First-principles data

- B2 PdBe (Pm-3m): GGA-PBE calculated band-gap energy 0.00 eV
- hexagonal ScN (scandium nitride) (P6$_{3}$mc), lattice fixed to that of GaN: HSE03 calculated band-gap energy 3.87 eV; vs observed: unstrained ScN (Fm-3m): band gap 0.9 eV
- rhombohedral InGaZnO$_{4}$ (IGZO) (R3m), +2% biaxial strain in (0001), no Poisson relaxation: HSEsol calculated band-gap energy 2.72 eV; vs observed: unstrained InGaZnO4 (phase not stated): band gap 3.4 eV
- CuAu-ordered Ga$_{2}$AsP, -4.5% biaxial strain in (001), no Poisson relaxation: GW (G0W0 from LDA) calculated band-gap energy 1.37 eV; vs observed: unstrained Ga2AsP (alloy, F-43m): band gap 2.0 eV (300 K)
- GeSi3O8 (C2), -2% biaxial strain in the (001) plane: GGA-PBEsol calculated band-gap energy 4.62 eV
- hexagonal GeS (germanium monosulfide) (P6$_{3}$mc): GGA-PBE calculated band-gap energy 1.02 eV; vs observed: GeS (orthorhombic): band gap 1.6 eV (indirect)
- rhombohedral Ga$_{2}$S$_{3}$ (gallium(III) sulfide) (R-3): HSE03 calculated band-gap energy 0.96 eV; vs observed: Ga2S3 (Cc): band gap 3.2 eV
- Al$_{4}$TeSe$_{2}$S, nanosheet, +1% in-plane uniaxial strain perpendicular to the shortest lattice vector: PBE0@PBE calculated band-gap energy 2.86 eV
- ferroelectric lithium niobate (R3c), P = 3 GPa: HSE06@PBE calculated band-gap energy 5.49 eV; vs observed: LiNbO3 (trigonal, R3c) at ambient pressure: band gap 4.2 eV (single crystal)
- K2NiF4-type ZrBa$_{2}$S$_{4}$: HSE06@PBE calculated band-gap energy 1.63 eV
- monoclinic RhNiCl$_{6}$ (C2): GGA-PBE calculated band-gap energy 0.00 eV
- cubic In$_{4}$As$_{3}$P (P-43m), +1.6% (001) biaxial strain: GGA-PBE calculated band-gap energy 0.00 eV
- BaAs2 (P6/mmm), on the lattice of BaSi2: r²SCAN+D3(BJ) calculated band-gap energy 0.00 eV
- HfPtSi2 (Pmc21), -3.6% biaxial strain in the (010) plane: PBE+SOC calculated band-gap energy 0.00 eV
- trigonal MgPbSSe (P3m1): HSE06@PBE calculated band-gap energy 1.19 eV
- trigonal MoWS$_{2}$Se$_{2}$ (P3m1), -3.6% (0001) biaxial strain: HSE06@PBE calculated band-gap energy 0.82 eV; vs observed: MoWS2Se2 (alloy, P63/mmc): optical gap 1.74 eV (nanostructure, UV-Vis absorbance)